Within MACE-MPA-0 (machine-learned potential), InScO3 [C2/m] is found to have a volume of 13.0 Å³/atom.
Ba2Ag4HfZrO8 [P-1] was studied in MACE-MPA-0 (machine-learned potential), where its volume equals 18.7 Å³/atom.
Hf2ZrSnO8 [Pm] was studied in DFT (PBEsol), where its volume equals 11.2 Å³/atom.
Within DFT (PBEsol), Zr2Si (dizirconium silicide) [I4/mcm] is found to have a volume of 18.8 Å³/atom. Measurements on it find a volume of 19.29 Å³/atom (diffraction).
YNi2Ge2 [I4/mmm] was studied in DFT (PBE), where its volume equals 16.3 Å³/atom.
Ti2HfCN2 [Imm2] was studied in PET-MAD-S 1.6 (machine-learned potential), where its volume equals 10.6 Å³/atom.
Within MACE-MPA-0 (machine-learned potential), ordered ScGa0.5Al0.5 [Cmmm] is found to have a volume of 19.2 Å³/atom.
Within PET-OMat-S (machine-learned potential), ScMnNi2P2 [Pmc21] is found to have a volume of 12.9 Å³/atom.
Within DFT (PBEsol), Pb2SnSe2Te [Imm2] is found to have a volume of 29.2 Å³/atom.
Within DFT (PBEsol), ordered In0.5Ga0.5N [P3m1] is found to have a volume of 13.4 Å³/atom.
Within PET-OMAD-S (machine-learned potential), CdHgSSe [R3m] is found to have a volume of 26.7 Å³/atom.
ordered Hf0.75Zr0.25O2 [P-42m] was studied in MS2, where its volume equals 11.0 Å³/atom.
Within SevenNet-0+D3(BJ) (machine-learned potential), Ga3AlAs2Sb2 [P3m1] is found to have a volume of 25.5 Å³/atom.
Within DFT (PBEsol), Co2Ta3Nb3S12 [P321] is found to have a volume of 16.0 Å³/atom.
GeSnPCl [R3m] was studied in PET-OMAD-S (machine-learned potential), where its volume equals 22.7 Å³/atom.
1T-titanium diselenide was studied in PBE+D3(BJ), where its volume equals 20.5 Å³/atom. As measured, it has a volume of 21.60 Å³/atom (diffraction).